DFT results

crystal	space group	case	method	remark	result	measured
Nb2SrBa3O9	#164	Hf-on-Nb substitution (HfNb), 1-in-4 replacement	PBEsol	-	calculated widest gap in the density of states around EF 2.933 eV; calculated energy gap between occupied and unoccupied states 0.000 eV	-
FeMnCaSi2	#119	Al-on-Fe substitution (AlFe), 1-in-5 replacement	HSE06	-	density of states within about 0.4 eV of the Fermi energy 0.373 states/eV per atom; spin polarisation near the Fermi level -10.70 %; total magnetization of the cell 27.89 μ_B; maximum local spin moment 3.719 μ_B	-
Zn3PbSSe3	#25	-	MS2	doubtful: it includes the strain energy of another functional's geometry	formation energy -0.51 eV per atom	-
ZrSnO4	Pmma	-	MACE-MPA-0 (machine-learned potential)	-	formation energy -2.64 eV per atom	-
Cu2BaRb9Sb4	#8	closely spaced dopants	LDA	doubtful: it includes the strain energy of another functional's geometry	pair interaction energy (negative = attractive) -0.708 eV	-
Zr7C2N5	P-1	P substituting for N (site 1 of 3), 1 in 10	HSE06	-	ΔE_sub 2.70 eV	-
H6AlO4I	C2/c	Te substituting for I, 1 in 4	PBEsol	-	ΔE_sub 2.67 eV	-
In3Sr9O2	#164	Ca-on-Sr substitution (CaSr) (12-fold site), 1-in-18 replacement	rev-vdW-DF2	doubtful: it includes the strain energy of another functional's geometry	ΔE_sub -0.13 eV	-
AgPd8	-	slab model of the (100) surface, ~8 Å thick ({110} of the parent cubic lattice)	MVS	-	density of states within about 0.2 eV of the Fermi energy 1.799 states/eV per atom	-
Al3NiLuLa2Ge2	#38	-	r²SCAN	-	average distance from La to its 11 nearest neighbors 3.257 Å	-
MgHfZn11	P-1	Ag substituting for Zn (site 5 of 7), 1 in 22	r²SCAN	-	ΔE_sub 0.14 eV	-
Ga4Pt2RhBa	#166	-	HSE06	doubtful: it includes the strain energy of another functional's geometry	formation energy -0.80 eV per atom	-
Ni2In3	P-3m1	(11-20) surface, 4.4 Å film	AM05	doubtful: it includes the strain energy of another functional's geometry	surface formation energy 1.20 J/m2	-
Zn2SrK2S4(010) surface	#12	4.0 Å slab	HSE06	-	surface formation energy 0.33 J/m2	-
Ca4Mg	I4/m	(110) surface, 13.6 Å film	HSE06	-	calculated Eg 0.00 eV	-
SnTi2N(11-20) surface	#160	6.1 Å slab	r²SCAN	-	density of states within about 0.2 eV of the Fermi energy 0.537 states/eV per atom	-
TiIr2Al8	Immm	Pb substituting for Al (next to 7 Al, 3 Ir and 1 Ti), 4.17% Pb	r²SCAN	doubtful: the average over energy may be far from the value at the Fermi level itself, and can even change the other way	density of states within about 0.4 eV of the Fermi energy 0.275 states/eV per atom	-
CuN3C3H4Cl	#2	neutral C interstitial (C_i), 24 atoms per supercell, pure elements as reference	r²SCAN+D3(BJ)	-	E_f 3.39 eV	-
IrMo	#123	-	SCAN+rVV10	-	calculated Eg 0.00 eV	IrMo (Pmma): band gap = 0 eV (a metal, no gap)
GeTe (germanium monotelluride)	-	Se-on-Te substitution (SeTe) in a sheet, with 11.1% selenium	HSE06	doubtful	ionization potential 5.84 eV	-
CaRu4Ge6	I-42m	(100) surface, 9.7 Å film	vdW-DF3-opt1	-	calculated Eg 0.00 eV	-
GdFeO3-type bismuth manganite(100) surface	-	11.2 Å slab	LDA	-	calculated Eg 0.00 eV	bulk BiMnO3 (monoclinic distorted perovskite, C2/c): band gap = 0.9 eV (powder, soft X-ray emission and absorption)
Al3GaPt4La2	#115	neutral missing Al atom (VAl) (5-fold site), 40 atoms per supercell, pure elements as reference	r²SCAN	doubtful	E_f 2.23 eV	-
SrSiO3 (strontium metasilicate)	#221	Ir-on-Sr substitution (IrSr), 1-in-8 replacement	DD-r²SCANH	-	calculated widest gap in the density of states around EF 4.471 eV; calculated energy gap between occupied and unoccupied states 4.471 eV; total magnetization of the cell 3 μ_B; maximum local spin moment 2.489 μ_B	-